weberite Na2NiCrF7: calculated and measured properties

### Curie-Weiss temperature
| source | value | notes |
|---|---|---|
| measured | -35 K | weberite type |
| r2SCAN+U | -26 K | calculated |

### Volume
| source | value | notes |
|---|---|---|
| measured | 12.37 Å³/atom | diffraction |
| DFT (PBEsol) | 12.22 Å³/atom | calculated |
| PBE+U | 12.96 Å³/atom | calculated |
| SevenNet-l3i5+D3(BJ) (machine-learned potential) | 12.68 Å³/atom | calculated |
| r2SCAN meta-GGA | 12.21 Å³/atom | calculated |
| PET-OMat-S (machine-learned potential) | 12.96 Å³/atom | calculated |
| r2SCAN+U | 12.3 Å³/atom | calculated |
| HSE06 hybrid DFT | 12.5 Å³/atom | calculated |